tin sesquiselenide (C2/m) was studied in LDA, where its mean atomic volume equals 24.5 Å^3/atom.
dysprosium tungsten oxide (DyWO4) (Cmmm) was studied in r²SCAN, where its mean atomic volume equals 13.1 Å^3/atom.
ordered Zr0.5Ti0.5N (C2/m) was studied in PBEsol, where its mean atomic volume equals 10.7 Å^3/atom.
ordered Mg0.4Cd0.6S (Imm2) (-1% biaxial strain in the (100) plane) was studied in SevenNet-l3i5+D3(BJ) (machine-learned potential), where its mean atomic volume equals 23.7 Å^3/atom.
Within AM05, calcium lutetium aluminum oxide (CaLu2AlO) (P4/mmm) is found to have a mean atomic volume of 19.7 Å^3/atom.
Within GAM, Ga3 In1 P1 Sb3 (P3m1) is found to have a mean atomic volume of 30.5 Å^3/atom.
Rb2LiInF6 (Fm-3m) was studied in LDA, where its mean atomic volume equals 13.7 Å^3/atom.
TiSi2-type RuAl2 (-0.75% uniaxial strain along [010]) was studied in r²SCAN, where its mean atomic volume equals 13.7 Å^3/atom.
Within r2SCAN+D3(BJ), ordered Mg0.5Hg0.5S (P3m1) (+2.25% uniaxial strain along [1-100]) is found to have a mean atomic volume of 24.1 Å^3/atom.
Within PBEsol+D3, K1 Li1 O4 S1 (I-4) is found to have a mean atomic volume of 15.6 Å^3/atom. Experiment gives K1 Li1 O4 S1 (P63) a volume of 14.12 Å³/atom (diffraction).
Within HSE06, Cs3RbAg2Bi2 (Pm) is found to have a mean atomic volume of 44.1 Å^3/atom.
TaIr2 intermetallic (Cmcm) was studied in r²SCAN, where its mean atomic volume equals 15.3 Å^3/atom.
Within MACE-MPA-0 (machine-learned potential), Na2CdGeS4 (I-4) is found to have a mean atomic volume of 25.7 Å^3/atom.
Within PBEsol, digold sulfide (Pn-3m) is found to have a mean atomic volume of 23.9 Å^3/atom. In the lab, it shows a volume of 21.09 Å³/atom (diffraction).
Within r²SCAN, manganese rhodium bismuth antimonide (Mn4Rh4Bi3Sb) (P-43m) is found to have a mean atomic volume of 20.0 Å^3/atom.
magnesium gallium oxide (Mg2Ga2O5) (R3m) was studied in HSE12, where its mean atomic volume equals 10.8 Å^3/atom.